First-principles data

[r2SCAN+rVV10] PoO(TeO3) [Pca21]: average volume per atom = 15 Å³/atom
[r2SCAN] ZnBeSiO4 [R3c]: average volume per atom = 14 Å³/atom
[r2SCAN+rVV10] HfNF [No. 59]: average volume per atom = 13 Å³/atom
[r2SCAN+U] CaMn2O4 [No. 70]: average volume per atom = 12 Å³/atom; vs experiment: CaMn2O4 (Pbcm): volume = 10.84 Å³/atom (280 K, diffraction)
[r2SCAN] Sn2GeO6 [No. 58]: average volume per atom = 11 Å³/atom
[r2SCAN+rVV10] Zr5TlB8Bi [No. 156]: average volume per atom = 13 Å³/atom
[r2SCAN+rVV10] ThGeS4 [No. 88]: average volume per atom = 22 Å³/atom
[r2SCAN] Er5Ni2Ru4Sn4Si4Te2 [No. 139]: average volume per atom = 20 Å³/atom
[r2SCAN] Lu4Hf2C5 [No. 164]: average volume per atom = 15 Å³/atom
[r2SCAN+rVV10] K3Li2Ag4Sb3S12 [I-4]: average volume per atom = 24 Å³/atom
[r2SCAN+D4] Sb7P [R3m]: average volume per atom = 30 Å³/atom
[r2SCAN] Ca3ZnC [Pm-3m]: average volume per atom = 26 Å³/atom
[r2SCAN] ScTi5N3 [No. 74]: average volume per atom = 13 Å³/atom
[HSE06+D3] CuZnSeCl [No. 59]: average volume per atom = 20 Å³/atom
[r2SCAN+rVV10] Ga12SbAs2P9 [No. 23]: average volume per atom = 21 Å³/atom
[r2SCAN] CoCuGa2 [No. 225]: average volume per atom = 12 Å³/atom
[r2SCAN] ZnAlPS [Pmn21]: average volume per atom = 20 Å³/atom
[r2SCAN] CaPbMgTe3 [C2/m]: average volume per atom = 31 Å³/atom
[r2SCAN] YGeSb2 [No. 63]: average volume per atom = 27 Å³/atom
[PBEsol] Pd3Bi2S2 [No. 199]: average volume per atom = 20 Å³/atom
[HSE06] Bi5Sb3O16 [No. 2]: average volume per atom = 14 Å³/atom
[r2SCAN+rVV10] CuIrTe2 [No. 58]: average volume per atom = 20 Å³/atom
[r2SCANh] TlCaSn2(SO4)6 [No. 146]: average volume per atom = 14 Å³/atom
[r2SCANh] B20 RuGe [P213]: average volume per atom = 14 Å³/atom
[r2SCAN] ZnTa15Si6N24 [P-62m]: average volume per atom = 11 Å³/atom
[r2SCAN] ordered W1.5Mo0.5N3 [No. 4]: average volume per atom = 10 Å³/atom
[r2SCAN+rVV10] In2Ga4S9 [No. 118]: average volume per atom = 23 Å³/atom
[r2SCAN] IrPd2Pb6 [I4/mcm]: average volume per atom = 23 Å³/atom
[LDA] TiTaNbC3 [No. 44]: average volume per atom = 10 Å³/atom
[r2SCAN] ScHf4O9(OH) [Pca21]: average volume per atom = 11 Å³/atom
[r2SCAN+rVV10] Ta8BiTe [I4mm]: average volume per atom = 21 Å³/atom
[r2SCAN+U] Ba16LaCu7TaTe7O48 [Cmmm]: average volume per atom = 14 Å³/atom